We ran r2SCAN+rVV10 on Y3AlTe (C2/m) and found that its electrons per atom (filled shells, Te 5p) is 4.5 and its band centre from the Fermi level (filled shells, Te 5p) is -4.06 eV.
When Y2Mg3Cu (R-3m) is calculated with r²SCAN, the colour CIELAB (L*) is 79, the colour CIELAB (a*) is 6, the colour CIELAB (b*) is 11 and the colour CIELAB (C*) is 12.
We ran r²SCAN on alpha-BaZn2As2 (Pnma) and found that its mean electron effective mass is 0.34 m_e.
We ran r2SCAN+rVV10 on Rb2NaGeBr5 (Cmc2_1) and found that its electron mass (along c) is 0.56 m_e and its electron mass (along a) is 0.68 m_e.
When AgZnIn10S16 (P-4m2) is calculated with r²SCAN, the elastic constant (C11) is 103 GPa, the elastic constant (C12) is 41.3 GPa, the elastic constant (C13) is 61.4 GPa, the elastic constant (C33) is 85.1 GPa, the elastic constant (C44) is 30.6 GPa and the elastic constant (C66) is 11.3 GPa.
We ran r²SCAN on CaLaPuO6 (P-31c) and found that its formation energy is -3.02 eV/atom.
We ran r²SCAN on K2LiPt2O6 (C2/m) and found that its magnetisation is 0.077 T and its spin polarisation at Fermi level is -82 %.
When Mg5TiZn6 (Cmmm) is calculated with r²SCAN, the reflectance (450 nm) is 68 %, the reflectance (550 nm) is 66 %, the reflectance (633 nm) is 67 % and the reflectance (650 nm) is 67 %.
We ran r²SCAN on CoPt9Zn2 (P4/mmm) and found that its bulk modulus is 241 GPa.
When WCrMnAl (F-43m) is calculated with r²SCAN, the colour CIELAB (L*) is 79, the colour CIELAB (a*) is -2, the colour CIELAB (b*) is -4 and the colour CIELAB (C*) is 4.
We ran r2SCAN+rVV10 on Ba5Sb5As2 (C2/m) and found that its field gradient Vzz (As) is -28.1 ×10²¹ V/m², its field gradient's asymmetry (As) is 0.05, its quadrupole coupling size (As) is 212 MHz and its highest NQR line (As) is 106 MHz.
When C24H32N2O4 (P-1) is calculated with r2SCAN + spin-orbit coupling, the valence spin splitting is 0.00 meV, the valence spin splitting coefficient α is 0.00 eV Å, the conduction spin splitting is 0.00 meV and the conduction spin splitting coefficient α is 0.00 eV Å.
We ran r2SCAN+U on Ba2Co9O14 (R-3) and found that its electrons per atom (filled shells, Ba 5p) is 5.9, its band centre from the valence band top (filled shells, Ba 5p) is -11.49 eV, its electrons per atom (filled shells, Co 3d) is 7.2, its band centre from the valence band top (filled shells, Co 3d) is -2.52 eV, its electrons per atom (filled shells, O 2p) is 5.1 and its band centre from the valence band top (filled shells, O 2p) is -3.46 eV.
We ran r2SCAN+U on BaCu4TiO(PO4)4 (P42_12) and found that its largest spin moment within a sphere is 0.73 μB, its mean spin splitting in the top 1 eV of filled states is 0.005 eV, its mean spin splitting in the bottom 1 eV of empty states is 0.004 eV and its best other order less best altermagnet is 0.0 meV per magnetic atom. In experiments on it, the ordered moment is 0.8 μB (for Cu, on each Cu site, at 1.5 K, by neutron diffraction, on a powder).
When InGa2SnS6 (C2/c) is calculated with r²SCAN, the nearest neighbours (Ga–S) is 2.26 Å, the nearest neighbours (In–S) is 2.58 Å and the nearest neighbours (Sn–S) is 2.61 Å.
We ran r²SCAN on PdAg5Au2 (Cm) and found that its states at the Fermi level per eV per atom of its element (Pd 4d) is 0.23, its states at the Fermi level per eV per atom of its element (Ag 4d) is 0.040 and its states at the Fermi level per eV per atom of its element (Au 5d) is 0.059.
When La2YGaC (P4/mmm) is calculated with r²SCAN, the absorption of a small sphere in water (400 to 700 nm) is 18 μm²/μm³ and the absorption of a small sphere in water (700 to 1350 nm) is 5.1 μm²/μm³.
When SrPtAl4 (Cmcm) is calculated with r²SCAN, the reflectance (450 nm) is 58 %, the reflectance (550 nm) is 58 %, the reflectance (633 nm) is 63 % and the reflectance (650 nm) is 63 %.
When LiTlThS3 (Cmcm) is calculated with HSE06, the theoretical band gap is 3.08 eV.
We ran r²SCAN on Mg2AgSn (P4/mmm) and found that its interband ε2 (3 eV) is 14 and its interband ε2 (5 eV) is 2.9.
When Pt3Ag3Au (P6_3/m) is calculated with r²SCAN, the formation energy is -0.01 eV/atom.
When Na2Pb3CeSe6 (C2/m) is calculated with r2SCAN+rVV10 shifted to the HSE06 gap, the refractive index at long wavelengths is 2.94, the electronic permittivity is 8.66, the refractive index at 589 nm is 3.65, the birefringence at long wavelengths is 0.167, the birefringence at 589 nm is 0.658 and the onset of direct absorption at 1 per μm is 1.81 eV.
We ran r2SCAN+U on NiMnTeO6 (P4_2nm) and found that its mean spins with what they induce (Ni) is 2 μB and its mean spins with what they induce (Mn) is 3 μB.
We ran r²SCAN on NbRh3Zn2 (P4/mmm) and found that its nearest neighbours (Rh–Zn) is 2.60 Å and its nearest neighbours (Nb–Rh) is 2.67 Å.
When Pd4Ag3Zn2 (C2/m) is calculated with r²SCAN, the field gradient Vzz (Zn) is 2.07 ×10²¹ V/m², the field gradient's asymmetry (Zn) is 0.44, the quadrupole coupling size (Zn) is 6.12 MHz and the highest NQR line (Zn) is 1.77 MHz.
We ran r²SCAN on Pt2Cu (Cmcm) and found that its formation energy is -0.13 eV/atom.
We ran r2SCAN+rVV10 on C7H7NS4W (P-1) and found that its volume is 12.8 Å³/atom. In the lab, it shows a volume of 13.30 Å³/atom (296 K, diffraction).
We ran r²SCAN on CaIrB (P-6m2) and found that its quadrupole coupling size (B) is 1.62 MHz and its highest NQR line (B) is 0.808 MHz.
When K2TlRhF6 (Fm-3m) is calculated with r2SCAN + spin-orbit coupling, the valence split off energy is 0.24 eV, the valence spin splitting is 0.00 meV, the valence spin splitting coefficient α is 0.00 eV Å, the conduction spin splitting is 0.00 meV and the conduction spin splitting coefficient α is 0.00 eV Å.
When C11H16O5 (P-1) is calculated with r2SCAN+rVV10 shifted to the HSE06 gap, the refractive index at long wavelengths is 1.59, the electronic permittivity is 2.53, the refractive index at 589 nm is 1.60, the birefringence at long wavelengths is 0.072, the birefringence at 589 nm is 0.075 and the Abbe number is 66.
When CuOsBr6 (C2/m) is calculated with r2SCAN+rVV10 shifted to the HSE06 gap, the refractive index at long wavelengths is 2.50, the electronic permittivity is 6.26, the refractive index at 589 nm is 2.94, the birefringence at long wavelengths is 0.163, the birefringence at 589 nm is 1.782 and the onset of direct absorption at 1 per μm is 1.67 eV.
When Pd6CuZn2 (P4_2/mnm) is calculated with r²SCAN, the absorption of a small sphere in water (400 to 700 nm) is 18 μm²/μm³ and the absorption of a small sphere in water (700 to 1350 nm) is 4.4 μm²/μm³.